* AlB4N3P2 (space group #160): PET-MAD-S 1.6 (machine-learned potential) volume 9 A^3/atom
* Nb4Pb2Ba3O15 (space group #156): HSE06 volume 14 A^3/atom
* Mn2HfAs2 (space group #139), (110) biaxial strain, ε = +0.5%: HSE06 volume 15 A^3/atom
* C6Cl2N2S4 (space group #14): PET-OMat-S+D3(BJ) (machine-learned potential) volume 17 A^3/atom [expt.: volume 16.90 Å³/atom (293 K, diffraction)]
* CoAsS3 (space group #12): r2SCAN+rVV10 volume 18 A^3/atom
* PbHg2ZnTe4 (space group R3m): r2SCAN volume 36 A^3/atom
* Tl5Ag (space group #123): r2SCAN volume 28 A^3/atom
* SbAlPAs (space group #8): MACE-MPA-0 (machine-learned potential) volume 25 A^3/atom
* ordered In0.25Al0.75P0.75Sb0.25 (space group #25), uniaxial [001] strain of -1%: r2SCAN volume 24 A^3/atom
* Ti2HfBa3O9 (space group #38), (010) biaxial strain, ε = -2.25%: PBEsol volume 13 A^3/atom
* Sn2CoLa6 (space group #189), (0001) biaxial strain, ε = +1.5%: PET-OMat-S (machine-learned potential) volume 31 A^3/atom
* In2CuAg2 (space group #12): r2SCAN volume 19 A^3/atom
* PdSiS (space group Pca21): PET-MAD-S 1.6 (machine-learned potential) volume 17 A^3/atom
* ordered Cd0.2Zn0.8S0.4Se0.6 (space group #160): HSE06 volume 23 A^3/atom
* Au2NiSn (space group P4/mmm): PBEsol volume 16 A^3/atom
* Mo6Ta5Nb (space group #71): PET-MAD-S 1.6 (machine-learned potential) volume 17 A^3/atom
* C18H8N4O2 (space group #12), uniaxial [100] strain of -1%: r2SCAN+D3(BJ)-ATM volume 10 A^3/atom [expt.: unstrained C18H8N4O2 (C2/m): volume 10.04 Å³/atom (296 K, diffraction)]
* CoNiP (space group P4/nmm), +3% biaxial strain in the (100) plane: MACE-MPA-0 (machine-learned potential) volume 11 A^3/atom
* NbCo6Ti5 (space group Cmmm): PBEsol volume 13 A^3/atom
* MnMgO2 (space group #11): PET-OMat-S (machine-learned potential) volume 11 A^3/atom
* Mg2K3F7 (space group #139): r2SCAN volume 14 A^3/atom
* KNdO2 (space group R-3m), +1% biaxial strain in the (10-10) plane: PBEsol volume 17 A^3/atom
* CdYCu4 (space group F-43m): r2SCAN volume 15 A^3/atom
* Pb2HgBa4 (space group #166): PBEsol volume 41 A^3/atom